* CdIn2Se4 (space group I-42m), (101)-oriented surface, film 10.6 angstroms in thickness: DFT (PBE) calculated bandgap 1.02 eV [lab value: bulk CdIn2Se4 (phase not stated): band gap 1.55 eV (298 K)]
* AlNO4 (space group P21): GLLB-SC calculated bandgap 9.29 eV
* Hf (space group Cmcm): revTPSS calculated bandgap 0.00 eV [lab value: Hf (phase not stated): band gap 0 eV (a metal, no gap)]
* ordered Sn0.5Si0.5O2 (space group P-42_1m), (100)-oriented surface, film 4.5 angstroms in thickness: HSE06+D3(BJ)-ATM calculated bandgap 4.35 eV
* rutile-type OsO2, (001)-oriented surface, film 6.4 angstroms in thickness: DFT (PBEsol) calculated bandgap 0.00 eV
* H4NF (space group P63mc), (10-10) surface, 11.3 Å film: HSEsol calculated bandgap 7.43 eV
* TiGe2O6 (space group C2): r2SCAN0 calculated bandgap 6.99 eV
* NiCu2 (space group Immm), (010)-oriented surface, film 5.4 angstroms in thickness: DFT (PBEsol) calculated bandgap 0.00 eV
* La2AgCuSe4 (space group Pma2): BLYP calculated bandgap 1.12 eV
* Zn3SSeTe (space group Cm), (010)-oriented surface, film 4.1 angstroms in thickness: PBE+D3(BJ) calculated bandgap 2.53 eV
* BaNa2S2 (space group P-3m1): DFT (PBEsol) calculated bandgap 2.92 eV
* ordered YScAl0.5In1.5N4 (space group P2): optB88-vdW calculated bandgap 1.11 eV
* ordered CdS0.5Se0.5 (space group R3m), (11-20)-oriented surface, film 6.3 angstroms in thickness: PBE+D4 calculated bandgap 1.66 eV
* hexagonal CrSi2, (0001)-oriented surface, film 10.5 angstroms in thickness: DFT (PBE) (remark: doubtful) calculated bandgap 0.00 eV [lab value: bulk CrSi2 (P6222): band gap 0.34 eV (300 K, bulk sample)]
* CdI2-type MgBr2 (space group P-3m1), sheet, 2 layers: LDA (VWN) calculated bandgap 4.40 eV [lab value: bulk MgBr2 (P-3m1): band gap 8.2 eV]
* TaNb3PN3 (space group Pm): r2SCAN meta-GGA calculated bandgap 0.00 eV
* Ta2NbN3 (space group Amm2): DFT (PBEsol) calculated bandgap 0.00 eV
* GeTe, isolated sheet: PBE0@PBE calculated bandgap 1.87 eV
* NiCuAl (space group Imm2), (010)-oriented surface, film 6.6 angstroms in thickness: DFT (PBE) calculated bandgap 0.00 eV
* hydrophilite (CaCl2), (001)-oriented surface, film 10.3 angstroms in thickness: DFT (PBEsol) calculated bandgap 5.06 eV [lab value: bulk CaCl2 (Pnnm): band gap 10.5 eV (single crystal, XPS and quantum yield)]
* WC-type VN (space group P-6m2): revPBE calculated bandgap 0.00 eV [lab value: VN (NaCl type, Fm-3m): band gap 0 eV (a metal, no gap)]
* ZrP2S6 (space group P4_2/m): HSE06@PBE calculated bandgap 2.68 eV
* ordered Sn0.25Si0.75 (space group Fmm2), (010)-oriented surface, 4.8 Å slab, dangling bonds saturated with H: HSE06@PBE calculated bandgap 1.66 eV
* alpha-PtO2 (space group P-3m1): HSE06@PBE calculated bandgap 2.79 eV [lab value: PtO2 (P-3m1): band gap 1.3 eV (film, optical)]
* TaMoN (space group P4/nmm), (100)-oriented surface, film 6.2 angstroms in thickness: r2SCAN meta-GGA calculated bandgap 0.00 eV
* rock-salt NaCl (space group Fm-3m), (110) surface, 16.1 Å film: HSE06@PBE calculated bandgap 5.61 eV [lab value: bulk NaCl (Fm-3m): band gap 8.5 eV]
* CdTe, thin (110)-oriented layer, approximately 9 Å thick, with Se on the outermost Te sites: HSE06@PBE calculated bandgap 1.84 eV
* Ge2SiC (space group P3m1), (11-20) surface, 8.8 Å film: DFT (PBEsol) (remark: doubtful: the gap is so narrow that the bands may be crossed or inverted) calculated bandgap 0.05 eV
* zinc-blende AlAs (space group F-43m): r2SCAN meta-GGA calculated bandgap 1.81 eV [lab value: band gap 2.17 eV (indirect, approximate)]
* anti-Ruddlesden–Popper Ca4Bi2O, (100)-oriented surface, film 11.8 angstroms in thickness: r2SCAN meta-GGA calculated bandgap 0.00 eV
* TiGeSi (space group P2_1/c), (010)-oriented surface, film 4.9 angstroms in thickness: DFT (PBEsol) calculated bandgap 0.00 eV
* Si3GeSn2 (space group Imm2), (100)-oriented surface, 4.1 Å slab, dangling bonds saturated with H: DFT (PBEsol) calculated bandgap 1.36 eV